Computed values

Li2AgBi (space group P4/mmm), P4/mmm order with 33% unlike pairs
functional: PET-OMAD-S (machine-learned potential)
cell volume per atom: 19 Å³/atom
observed: Li2AgBi (F-43m): volume = 19.10 Å³/atom (diffraction)

4H-silicon carbide, -1% uniaxial strain along [11-20]
functional: Tersoff (force field)
cell volume per atom: 10 Å³/atom
observed: unstrained SiC (R3m): volume = 10.35 Å³/atom (diffraction)

AlCoBi2O6 (space group No. 146)
functional: MACE-MPA-0 (machine-learned potential)
cell volume per atom: 12 Å³/atom

klockmannite CuSe (space group P63/mmc), -2% uniaxial strain along [0001]
functional: PET-OMAD-S (machine-learned potential)
cell volume per atom: 19 Å³/atom
observed: unstrained CuSe (P63/mmc): volume = 19.31 Å³/atom (diffraction)

grattarolaite (Fe3PO7) (space group No. 160)
functional: MACE-MPA-0 (machine-learned potential)
remark: not the ground state
cell volume per atom: 12 Å³/atom
observed: volume = 11.54 Å³/atom (diffraction)

AlGaN2 (space group No. 156), P3m1 order with 25% unlike pairs
functional: GGA-PBE
cell volume per atom: 11 Å³/atom

Mo2HfN3 (space group No. 187)
functional: PET-OMat-S (machine-learned potential)
cell volume per atom: 11 Å³/atom

zinc silicon nitride (space group No. 156)
functional: PBE+D3(BJ)
cell volume per atom: 11 Å³/atom

germanium oxide (space group No. 56), +4.5% biaxial strain in the (001) plane
functional: r²SCAN
cell volume per atom: 17 Å³/atom
observed: unstrained GeO2 (P42/mnm): volume = 9.26 Å³/atom (diffraction)

NiRb2P2O7 (space group No. 8)
functional: PBE+U
cell volume per atom: 15 Å³/atom

Zn2ScSe3F (space group No. 187), at 2 GPa
functional: GGA-PBEsol
cell volume per atom: 17 Å³/atom

ScIn2Sb2As (space group P-6m2)
functional: LDA
cell volume per atom: 32 Å³/atom

CuZrSi2 (space group No. 129), -3% biaxial strain in the (001) plane
functional: LDA
cell volume per atom: 14 Å³/atom

Ti7SiC8 (space group No. 156)
functional: rev-vdW-DF2
cell volume per atom: 12 Å³/atom

iron (space group No. 229)
functional: LDA
cell volume per atom: 10 Å³/atom
observed: volume = 11.77 Å³/atom (300 K, diffraction)

Al2KRbH8 (space group No. 65)
functional: r2SCAN+rVV10
cell volume per atom: 12 Å³/atom

W2V2CN3 (space group No. 25), +1% biaxial strain in the (001) plane
functional: GGA-PBEsol
cell volume per atom: 10 Å³/atom

Mo2TeS3 (space group Cm)
functional: PBE+D3(BJ)
cell volume per atom: 19 Å³/atom

Cu3O4 (space group No. 141)
functional: r²SCAN
cell volume per atom: 10 Å³/atom

ZrSiC2 (space group No. 156), P3m1 order with 38% unlike pairs
functional: PET-OMAD-S (machine-learned potential)
cell volume per atom: 13 Å³/atom

CuAgAl2Se4 (space group I-4)
functional: MACE-MPA-0+D3(BJ) (machine-learned potential)
cell volume per atom: 23 Å³/atom

Ta2ScLaO8 (space group No. 8), +0.75% uniaxial strain along [001]
functional: SevenNet-0 (machine-learned potential)
cell volume per atom: 14 Å³/atom

FeSc5Sb9 (space group No. 85)
functional: GGA-PBE
cell volume per atom: 24 Å³/atom

NiCoFe (space group No. 44)
functional: GGA-PBEsol
cell volume per atom: 11 Å³/atom

Y4AsPSe3 (space group No. 187)
functional: PET-MAD-S 1.6 (machine-learned potential)
cell volume per atom: 28 Å³/atom

TiWO5 (space group Pmn21), +2% uniaxial strain along [010]
functional: r²SCAN
cell volume per atom: 13 Å³/atom

defect chalcopyrite cadmium thiogallate (space group No. 82)
functional: PET-OMat-S (machine-learned potential)
cell volume per atom: 24 Å³/atom
observed: volume = 22.37 Å³/atom (diffraction)

delta-niobium mononitride
functional: GGA-PBE
cell volume per atom: 11 Å³/atom
observed: volume = 10.52 Å³/atom (diffraction)

copper thiophosphate (space group No. 4)
functional: GGA-PBEsol
cell volume per atom: 17 Å³/atom
observed: Cu3PS4 (Pmn21): volume = 17.52 Å³/atom (diffraction)

TaNbN (space group Cm), -0.8% biaxial strain in the (001) plane
functional: MACE-MPA-0 (machine-learned potential)
cell volume per atom: 14 Å³/atom

RuHfBa2O6 (space group No. 123), +1.6% biaxial strain in the (001) plane
functional: GGA-PBEsol
remark: not the ground state
cell volume per atom: 14 Å³/atom

MoTiN2 (space group No. 194), +1% biaxial strain in the (0001) plane
functional: GGA-PBEsol
cell volume per atom: 10 Å³/atom